DFT results

r²SCAN+rVV10 gives CsTa7Te4 in Cmmm a magnetic moment per atom of 0.00 μ_B/atom.
r2SCAN gives Ba2Y2Sc6In4O3 in I4/mmm a cell volume per atom of 22.7 A^3/atom.
r²SCAN+rVV10 predicts that the (10-14) surface plane of CsYS2 in R-3m has an ionization energy of 4.53 eV.
r2SCAN gives CsAlW2O8 in P-3m1 a self-trapping energy EST for electrons of 1.04 eV, a depth of the electron polaron state below the conduction band minimum of 2.48 eV and an energy level below the CBM of an electron self-trapped on W of 2.48 eV.
HSE06 predicts that 4H-AlN has a calculated lowest direct bandgap of 5.57 eV. When AlN (4H, P63mc) is measured, the band gap is 5.9 eV (film, 298 K, approximate value, epitaxial layer on 4H-SiC, reflectance spectra).
HSE06 with independent particles gives Cs2LiAlAsP in C2/m (wavelength: 450) a HSE06 high-frequency dielectric constant in the independent-particle approximation of 6.30.
r2SCAN predicts that the (001) surface plane of K2Pb3O4 in P1 (remark: may be polar) has a specific surface energy of 0.37 J/m2.
r2SCAN gives the (001) surface plane of Ti4VC4N in I4/m a specific surface energy of 1.51 J/m2.
r²SCAN+rVV10 gives K4IrCuSn9 in Fmm2 a flatness of the crystal's equilibrium form of 1.07, an area fraction of the dominant facet family in the Wulff shape of 38 %, an area-weighted mean surface energy from the Wulff construction of 0.20 J/m2 and a formation energy of a 5 nm nanoparticle of -0.134 eV atom⁻¹.
PBEsol predicts that the (116) surface of SrPd2Bi2 in I4/mmm (remark: perhaps lowered by a distortion) has a specific surface energy of 0.55 J/m2.
RPBE predicts that the (100) surface of Ti7WN8 in Fm-3m has a hydrogen adsorption energy calculated with the RPBE functional of -0.58 eV, an energy of adsorption of OH (GGA-RPBE) of -0.90 eV and a RPBE adsorption energy difference ΔE_H − ΔE_OH of 0.32 eV.
r²SCAN+U gives 2H-CuCoO2 a B0 of 201 GPa.
r²SCAN+rVV10 gives Sm3AlO6 in P2_1/c (remark: 4f moments left out) a magnetic moment per atom of 0.00 μ_B/atom.
r²SCAN+rVV10 gives the (101) surface plane of Ba3AlO4F in I4/mcm (remark: about 2.0 eV less on a face of like energy) an ionization potential (semilocal DFT) of 4.73 eV and an E_vac − E_CBM (semilocal DFT) of 0.26 eV.
r2SCAN predicts that IrAlSi in Cmce has a formation energy from the elements of -0.80 eV atom⁻¹.
r²SCAN+rVV10 predicts that RbInO2 in R-3m has a magnetic moment per atom of 0.00 μ_B/atom.
r²SCAN+rVV10 gives RbReO4 in Pnma a magnetic moment per atom of 0.00 μ_B/atom.
r2SCAN predicts that Li3Ti3V5Co8Si8 in Pmm2 has a cell volume per atom of 12.4 A^3/atom.
r²SCAN+rVV10 predicts that La2SiO4Te in Pbcm has a formation energy from the elements of -3.29 eV atom⁻¹.
PBEsol gives a neutral O vacancy in RbBa7Sc4Nb4O24 in P-43m (O-rich) an E_f of 0.38 eV.
r²SCAN+rVV10 predicts that PbBi30TcSe40S8 in P1 has a cell volume per atom of 29.6 A^3/atom.
r2SCAN gives MoFe3Pt4 in P4/mmm a magnetic moment per atom of 1.04 μ_B/atom.
r²SCAN+rVV10 gives SrCu2GeSe4 in Ama2 a cell volume per atom of 23.4 A^3/atom.
r2SCAN predicts that Y2Ir3Al9 in Cmcm has a magnetic moment per atom of 0.00 μ_B/atom.
the study of a defect (r²SCAN, against HSE06's band edges, with one trapped carrier's self-interaction removed) gives interstitial K in La4Al2O9 in P2_1/c an E_f(defect) at EF = (EV + EC)/2 for the most favorable chemical potentials of 0.44 eV and a mid-gap formation enthalpy ΔHf of the K interstitial (Δμ_K = 0 relative to the element) of 0.44 eV.
an optimally tuned hybrid (PBE-based) gives Cu2BeSnS4 in I-4 a short-range HFX fraction αSR (tuned) of 24.7 % and a spread of the WF selected for tuning of 3.78 Å².
r2SCAN gives ZnPtO2 in P4_2/mmc a B0 of 179 GPa.
r2SCAN predicts that Mn4FeGa3 in P4/mmm has a magnetic moment per atom of 1.90 μ_B/atom.
HSE06 predicts that tetragonal AgInSe2 has a calculated lowest direct bandgap of 0.93 eV and a calculated Eg (with SOC) of 0.87 eV. Experimentally, it has a band gap of 1.23 eV (chalcopyrite, 200 K, optical absorption) and a band gap of 1.24 eV (chalcopyrite).
HSE06 gives KMgAs in P4/nmm a calculated E_gap of 2.02 eV.
r2SCAN gives W4Re4Si16H in Pmm2 (no spin) a density of 9.96 g cm⁻³, a cohesive energy per atom of 5.72 eV atom⁻¹ and a DOS at the Fermi level of 0.339 per eV per atom.
HSE06, as a correction to r²SCAN+rVV10 predicts that the (10-10) surface of Hg3(BF4)2F4 in P63 has an IP (HSE06) of 9.52 eV and an E_vac − E_CBM (HSE06, most stable face) of 5.78 eV.